Calculated properties

At the r2SCAN level, silicon(IV) sulfide (space group Pna21, No. 33) shows an energy of formation of -0.71 eV/atom. Measurements on SiS2 (Ibam) find a formation enthalpy of -250.6 kJ/mol (298 K).
At the r2SCAN level, LaAl2AmO6 (space group Imm2, No. 44) shows an energy of formation of -3.45 eV/atom.
According to r2SCAN+rVV10, TlInZrBr6 (space group P-31c, No. 163) has an energy of formation of -1.24 eV/atom.
At the r2SCAN level, AgAu4Zn2Al (space group R-3m, No. 166) shows an energy of formation of -0.22 eV/atom.
At the r2SCAN level, LaPdPtSi (space group P4/nmm, No. 129) shows an energy of formation of -1.00 eV/atom.
According to r2SCAN, Sc2Ni6Al (space group P-3m1, No. 164) has an energy of formation of -0.41 eV/atom.
At the r2SCAN+rVV10 level, RbSb (space group P21/c) shows an energy of formation of -0.57 eV/atom. In the lab, RbSb (P212121) shows a formation enthalpy of -100 kJ/mol (298.15 K, National Bureau of Standards selected value).
At the r2SCAN level, Y4MgPd (space group F-43m) shows an energy of formation of -0.37 eV/atom.